CrTiO3 (space group R3c) by HSE06 -> calculated least direct gap 2.00 eV, density 4.88 g/cm³
PbSbO2I (space group Cmcm) by HSE06 -> calculated least direct gap 2.70 eV, density 7.31 g/cm³, energy above competing phases -2 meV/atom [experimental value: PbSbO2I (alloy, I4/mmm): band gap = 2.48 eV (UV/Vis diffuse reflectance)]
CsGaTe2 (space group Immm) by HSE06 -> calculated least direct gap 2.13 eV
K2MoCl4 (space group P4/mmm) by HSE06 -> calculated least direct gap 3.38 eV
Cs2HfF6 (space group P-3m1) by HSE06 -> calculated least direct gap 9.68 eV
MnZnSn2As4 (space group I-4) by r²SCAN -> calculated least direct gap 0.49 eV
Ag2PdBr6 (space group I4/m) by HSEsol -> calculated least direct gap 1.36 eV, density 5.53 g/cm³, energy above competing phases 45 meV/atom
Mn3CrF10 (space group P-1) by PBE -> calculated least direct gap 0.46 eV
LiLuO2 (space group Pnma) by HSE06 -> calculated least direct gap 6.14 eV, density 7.56 g/cm³, energy above competing phases -23 meV/atom
SrCuN (space group Pnma) by HSE06 -> calculated least direct gap 1.16 eV
WIrGa (space group F-43m) by HSE06 -> calculated least direct gap 0.53 eV
Ba2Ag2ZnO2Se2 (space group Cmce) by HSE06 -> calculated least direct gap 2.06 eV
TiSi5O12 (space group I-4) by r²SCAN -> calculated least direct gap 5.00 eV
InRe3Te4Br2 (space group C2/m) by HSE06 -> calculated least direct gap 1.63 eV
Li2ZnGe (space group F-43m) by r²SCAN -> calculated least direct gap 0.98 eV
Cs2TlTaS4 (space group P21212) by HSE06 -> calculated least direct gap 3.59 eV